First-principles data

As measured, unstrained Ba3SrNb2O9 (P63/mmc) has a volume of 16.33 Å³/atom (diffraction). Calculations on Ba3SrNb2O9 in P6_3/mmc (+2% isotropic strain within the (0001) plane) with DFT-r2SCAN yield a volume of 17.0 Å³/atom.
With PBEsol+D3, we obtain for Li2BrI in P4/mmm a volume of 22.3 Å³/atom.
Calculations on Pd3B2 in Imma with DFT-PBEsol yield a volume of 12.0 Å³/atom.
With PET-MAD-S 1.6 (machine-learned potential), we obtain for MoCr5AlGa in Pmm2 (+2.4% isotropic strain within the (001) plane) a volume of 12.9 Å³/atom.
Calculations on Mn2RuGa in P4/mmm with DFT-PBEsol (remark: not the ground state) yield a volume of 12.6 Å³/atom.
Calculations on Ba2SrWSe6 in C2/m with DFT-r2SCAN yield a volume of 30.5 Å³/atom.
Calculations on FeCo2Ir2ZnGa2 in P4mm with DFT-r2SCAN yield a volume of 12.6 Å³/atom.
Calculations on Sr5Bi2OSe in P4/mmm with r2SCAN+rVV10 yield a volume of 31.8 Å³/atom.
As measured, C3H3IO2 (Cmce) has a volume of 13.97 Å³/atom (213 K, diffraction). Calculations on C3H3IO2 in Cmce with rVV10 yield a volume of 13.2 Å³/atom.
With DFT-PBEsol, we obtain for AgAu5P in P4/mmm a volume of 17.3 Å³/atom.
With rVV10, we obtain for NbWMoS6 in P3m1 (-3% uniaxial strain along [11-20]) a volume of 18.6 Å³/atom.
Calculations on MgCu2GeSe4 in I-4 with DFT-HSE06 yield a volume of 22.9 Å³/atom.